{"formula": "Fe2P-type Ni2P", "xc": "PBEsol", "energy of formation [eV per atom]": -0.56, "observed": "formation enthalpy -44 kcal/mol (298 K)"}
{"formula": "Y3Ga5O12", "sg": "Ia-3d", "xc": "r2SCAN0", "Debye temperature [K]": 599, "observed": "Debye temperature 584.5 K (garnet)"}
{"formula": "SiS2-type BeBr2", "xc": "PBEsol", "volume [Å³ per atom]": 29.2, "observed": "volume 26.77 Å³/atom (diffraction)"}
{"formula": "B1 PbSe", "xc": "r2SCANh", "volume [Å³ per atom]": 29.3, "observed": "volume 28.67 Å³/atom (298 K, diffraction)"}
{"formula": "rock-salt LaSb", "sg": "Fm-3m", "xc": "r2SCAN", "volume [Å³ per atom]": 35.4, "observed": "volume 34.35 Å³/atom (diffraction)"}
{"formula": "cubic Laves phase Fe2Gd", "xc": "RPBE", "energy of formation [eV per atom]": -0.06, "observed": "formation enthalpy -0.1202 eV/atom (298 K, solution calorimetry in molten Al)"}
{"formula": "orthorhombic BaV2O8Se", "sg": "Pnma", "xc": "LDA", "energy of formation [eV per atom]": -2.42}
{"formula": "Heusler SnMnRh2", "sg": "Fm-3m", "xc": "rev-vdW-DF2", "energy of formation [eV per atom]": -0.40}
{"formula": "NaCl-type YbSe", "xc": "BEEF-vdW", "isotropic shear modulus [GPa]": 35.3, "isotropic Young's modulus [GPa]": 83.0, "isotropic Poisson's ratio": 0.175, "elastic constant C11 [GPa]": 111, "elastic constant C12 [GPa]": 8.2, "elastic constant C13 [GPa]": 8.2}
{"formula": "Ca3Cr2Si3O12", "sg": "Ia-3d", "xc": "HSE06+D3", "theoretical least direct gap [eV]": 5.47}
{"formula": "cubic TiSrO3", "sg": "Pm-3m", "xc": "optB86b-vdW", "energy of formation [eV per atom]": -3.39, "observed": "formation enthalpy -398.9 kcal/mol"}
{"formula": "Y-124 (Cu4YBa2O8)", "xc": "r2SCAN", "spin moment of Cu [μB]": 0.48}